DFT results

r2SCAN, for one domain at 0 K run on AsHMgSr (space group No. 156) finished: absolute c-axis piezoelectric strain coefficient d33 = 70.8 pC/N
r2SCAN meta-GGA run on FH₃O₇Sc₄ (space group No. 8) finished: calculated VBM–CBM gap = 4.91 eV
a learned potential, quasi-harmonic to first order, on a structure that the potential relaxed and DFT didn't run on holmium indium tin germanide Ho₂InSnGe (space group No. 65) finished: average linear thermal expansion coefficient at 300 K (machine-learning potential) = 15.3 10⁻⁶/K, average Grüneisen parameter at 300 K from a machine-learning potential = 1.80, (∂P/∂T)_V at 300 K from a machine-learned interatomic potential = 3.03 MPa/K, linear thermal expansion coefficient along the a axis at 300 K from a machine-learning potential = 22.0 10⁻⁶/K, MLIP-predicted axial thermal expansion coefficient αb at 300 K = 23.8 10⁻⁶/K, thermal expansion coefficient along the c axis at 300 K from a machine-learned potential = 0.1 10⁻⁶/K
r2SCAN+rVV10 run on rubidium tin bromide RbSnBr₃ (space group No. 74) finished: mass density = 4.01 g/cm3, formation energy with respect to competing phases = 38 meV/atom, cohesive energy = 3.05 eV/atom
r2SCAN+D4 run on Ge(NH3)Br2 (space group Cm) finished: mass density = 3.17 g/cm3, formation energy with respect to competing phases = 13 meV/atom
r2SCAN+rVV10 run on vanadium oxide V₂O₅ (space group No. 62) (remark: without LO-TO splitting) finished: top zone-centre optical mode = 1104 cm⁻¹ [measured: V2O5 (layered V2O5 (PDF 41-1426), Pmmn): highest zone-centre phonon 996 cm⁻¹ (powder, operando Raman spectroscopy)]
r2SCAN, of the electrons alone, at long wavelengths run on C₂N₂S₃Zr (space group No. 1) finished: birefringence δ = 0.931, refractive index = 2.342
r2SCAN meta-GGA run on nickel lead bismuth selenide Ni₃PbBiSe₂ (space group No. 166) finished: formation energy from the elements = -0.22 eV/atom